Simulation summary

With r²SCAN, we obtain for monoclinic Na2RuO3 (C2/m) a cell volume per atom of 11 Å^3/atom. Measurements on Na2RuO3 (C2/c) find a volume of 11.30 Å³/atom (diffraction).
Calculations on cubic BaPd4Sn12 (Im-3) with r²SCAN yield a cell volume per atom of 25 Å^3/atom.
With r²SCAN, we obtain for Ca4Rh2Ag (I4/mmm) a cell volume per atom of 24 Å^3/atom.
Calculations on trigonal NaCaAlCl6 (P312) with r2SCAN+rVV10 yield a cell volume per atom of 24 Å^3/atom.
Calculations on monoclinic C2H4N6O2 (C2/c) with r2SCAN+rVV10 yield a cell volume per atom of 9 Å^3/atom. In experiments on C2H4N6O2 (C2/c), the volume is 9.95 Å³/atom (150 K, diffraction).
With r²SCAN, we obtain for hexagonal Sc4C2PS (P-6m2) a cell volume per atom of 15 Å^3/atom.
With r²SCAN, we obtain for trigonal LiNdBe2H8 (P-3) a cell volume per atom of 9 Å^3/atom.
Calculations on tetragonal Sr2PdGa3Al4 (P-4m2) with r²SCAN yield a cell volume per atom of 21 Å^3/atom.
Calculations on tetragonal Rb2KNbOF5 (I4mm) with r²SCAN yield a cell volume per atom of 19 Å^3/atom.
With r²SCAN, we obtain for Co6CuP4 (P-6m2) a cell volume per atom of 11 Å^3/atom.
Calculations on CsRb2BAs2 (C2/c) with r2SCAN+rVV10 yield a cell volume per atom of 35 Å^3/atom.
With r²SCAN, we obtain for orthorhombic Ti8VGa2 (Immm) a cell volume per atom of 17 Å^3/atom.
With r2SCAN+rVV10, we obtain for trigonal KLaPuBr6 (P-31c) a cell volume per atom of 38 Å^3/atom.
Calculations on orthorhombic Hf2TiCo2Si3 (Cmcm) with r²SCAN yield a cell volume per atom of 15 Å^3/atom.
Calculations on orthorhombic TaNi2Rh (Amm2) with r²SCAN yield a cell volume per atom of 13 Å^3/atom.
Calculations on orthorhombic LaZnGa2 (Cmcm) with r²SCAN yield a cell volume per atom of 21 Å^3/atom.
With r²SCAN, we obtain for rhombohedral K2SrBe2Cl8 (R-3m) a cell volume per atom of 25 Å^3/atom.
With r²SCAN, we obtain for orthorhombic Ti6CoNi2 (Amm2) a cell volume per atom of 15 Å^3/atom.
Calculations on monoclinic La3Pd3Al8 (C2/m) with r²SCAN yield a cell volume per atom of 20 Å^3/atom.
With r2SCAN+rVV10, we obtain for Ba4TeSe3 (Pmmm) a cell volume per atom of 38 Å^3/atom.
Calculations on rhombohedral CsCuCo2Cl8 (R-3) with r2SCAN+U+rVV10 yield a cell volume per atom of 25 Å^3/atom.
Calculations on orthorhombic CaZn6 (Pnma) with r²SCAN yield a cell volume per atom of 16 Å^3/atom.
Calculations on triclinic Sn3(P2O7)2 (P-1) with r2SCAN+rVV10 yield a cell volume per atom of 15 Å^3/atom.
With r2SCAN+U, we obtain for monoclinic MnFeV4O12 (C2) a cell volume per atom of 14 Å^3/atom.